Calculated properties

Experiment gives Cs2Te (Pnma) a formation enthalpy of -363 kJ/mol (at 298.15 K, by solution calorimetry). Cs2Te (P63/mmc) was studied in DFT-PBEsol, where its formation energy per atom equals -1.0 eV per atom.

Within DFT-PBE, A15 Ti3Ir (No. 223) is found to have a formation energy per atom of -0.6 eV per atom.